DFT results

Formula & Space group & System & Theory & Remark & Result & lab value \\
\hline
C15 ZrMo2 & Fd-3m & neutral Zr vacancy, 24-atom cell & DFT (PBE) & - & mean outward relaxation of the nearest neighbours around the defect -0.012 Å; maximum host-atom displacement 0.025 Å & - \\
magnesium metagermanate & No. 155 & - & DFT (PBEsol) & - & calculated widest DOS gap near the Fermi level E$_F$ 2.978 eV; calculated energy of the lowest unoccupied state relative to the highest occupied state 2.978 eV & MgGeO3 (Pbca): optical gap 5.68 eV (polycrystal, 295 K, diffuse reflectance) \\
HfTi$_4$N$_5$ & No. 71 & - & DFT (PBEsol) & - & enthalpy of formation -1.9 eV per atom & - \\
GaBAs$_2$ & No. 160 & substitutional Si on the Ga site, on 1 of 7 sublattice sites & DFT (PBEsol) & - & lattice parameter a 3.672 Å; mean dopant-site bond length (CN = 4) 2.339 Å; atomic volume change ΔΩ/Ω$_0$ -0.965 % & - \\
Ge$_2$TiSnO$_6$ & No. 160 & substitutional Nb on the Ti site, on 1 of 4 sublattice sites & DFT (PBE) & - & lattice parameter a 5.698 Å; cell length c 14.51 Å; mean dopant-site bond length (CN = 6) 2.029 Å; atomic volume change ΔΩ/Ω$_0$ 1.845 % & - \\
NiFe & P2/m & (001) surface, 22.6 Å film & DFT (PBE) & - & WF 4.9 eV & - \\
WSSe & P-3m1 & P substituting for S, 1 in 8 & MACE-MPA-0 (machine-learned potential) & doubtful: it includes the strain energy of another functional's geometry & energy of substitution 1.5 eV & - \\
rubidium niobate & No. 99 & - & SevenNet-l3i5+D3(BJ) (machine-learned potential) & - & average volume per atom 17 Å³ per atom & RbNbO3 (P-1): volume 17.24 Å³/atom (diffraction) \\
sodium thallide & No. 221 & (110)-oriented surface, 10.9 Å thick layer & MACE-MPA-0 (machine-learned potential) & - & surface energy γ 0.3 J m-2 & - \\
fcc copper & - & (111)-oriented surface, 4.1 Å thick layer & DFT (PBEsol) & - & average nearest-neighbor distance 2.506 Å; slab thickness d between the centres of the outermost atoms 2.039 Å; shortest nearest-neighbor distance 2.506 Å & - \\
Sr2MgH6 & - & (10-10) film, about 9 Å thick (on the ordered crystal's own axes), with Br for the outermost H & DFT (PBEsol) & - & E$_{vac}$ − E$_{CBM}$ 2.5 eV & - \\
TiNiSi2 & Pmmn & (001) surface, 4.8 Å film & DFT (r2SCAN) & - & WF 3.9 eV & - \\
Fe$_2$AsCl & No. 99 & two-dimensional (2D) nanosheet, 3-layer slab & PBE+D3(BJ) & - & magnetic moment 1.2 μ_B/atom & - \\
RhIrO$_4$ & No. 65 & neutral O vacancy (next to 2 Ir and 1 Rh), 24-atom host supercell, chemical potentials taken from the elemental phases & DFT (PBEsol) & - & formation enthalpy 3.3 eV & - \\
Ga$_2$AsSb & No. 156 & (11-20)-oriented surface, 8.4 Å thick layer & HSEsol & - & E$_{vac}$ − E$_{CBM}$ 3.7 eV & - \\
Ge & P63/mmc & (0001) surface, 12.0 Å film & DFT (PBEsol) & - & WF 4.1 eV & Ge (diamond, Fd-3m): work function 5 eV \\
InGaSe$_2$ & - & neutral Se vacancy (next to 3 Ga) in a sheet, +2% in-plane biaxial strain, 36-atom supercell & HSE06@PBE & doubtful & E$_{vac}$ − E$_{CBM}$ 4.8 eV & - \\
SrS & - & (110) film, about 8 Å thick, with Sn for the outermost Sr & optB88-vdW & - & E$_{vac}$ − E$_{CBM}$ 4.4 eV & - \\
matlockite-type PbFBr & - & (100)-oriented surface, 4.1 Å thick layer & rev-vdW-DF2 & - & calculated energy band gap 3.4 eV & - \\
DyGa$_2$ & No. 191 & - & SevenNet-0 (machine-learned potential) & - & average volume per atom 21 Å³ per atom & volume 20.70 Å³/atom (diffraction) \\
PtPdGeSi & No. 26 & neutral Ge vacancy, 32-atom host supercell, chemical potentials taken from the elemental phases & DFT (PBEsol) & - & formation enthalpy 1.1 eV & - \\
Si$_5$Ge$_2$Sn$_3$ & No. 160 & substitutional P on the Si site (site 3 of 5), 20% P doping & revPBE & doubtful & density of states N(E) averaged over approximately E$_F$ ± 0.4 eV 0.164 states/eV per atom & - \\
MgZnCd$_2$F$_8$ & No. 71 & - & DFT (PBEsol) & - & average volume per atom 13 Å³ per atom & - \\
Al$_2$CS & No. 8 & neutral Al vacancy (3-fold site), biaxial ε$_∥$ = -1.6%, (11-20) plane in the ordered lattice's basis, cell size 32 atoms, μ$_i$ at pure-element values & SevenNet-l3i5+D3(BJ) (machine-learned potential) & - & formation enthalpy 6.7 eV & - \\
hcp ruthenium & - & - & DFT (PBE) & - & density of states N(E) averaged over approximately E$_F$ ± 0.2 eV 0.838 states/eV per atom & - \\
Ga$_2$TeSe & No. 8 & two-dimensional (2D) nanosheet, 1-layer & HSE06@PBE & doubtful & E$_{vac}$ − E$_{CBM}$ 3.5 eV & - \\
indium monoselenide & - & two-dimensional (2D) nanosheet & DFT (PBEsol) & - & ionization potential 5.6 eV & - \\
AlGa$_3$NAs$_3$ & No. 8 & - & DFT (PBE) & doubtful: the gap is so narrow that the bands may be inverted & m$_h$* (harmonic average over directions) 0.113 m0 & - \\
WCu5 & P6322 & - & DFT (PBEsol) & - & stiffness matrix element C33 306.9 GPa; stiffness matrix element C44 34.92 GPa; VRH Poisson's ratio 0.377; v$_L$ (polycrystal) 4.789 km/s; v$_t$ (polycrystal) 2.126 km/s; Debye temperature from elastic constants 310.2 K & - \\
ZrPtSi$_2$ & No. 31 & (100)-oriented surface, 4.1 Å thick layer & WC & doubtful: it includes the strain energy of another functional's geometry & surface energy γ 1.5 J m-2 & - \\
TiCoGe & No. 157 & - & SevenNet-0 (machine-learned potential) & - & enthalpy of formation -0.7 eV per atom & - \\
CoPd$_3$Ge$_2$Si$_2$ & No. 6 & - & DFT (PBEsol) & - & density of states N(E) averaged over approximately E$_F$ ± 0.4 eV 0.327 states/eV per atom & - \\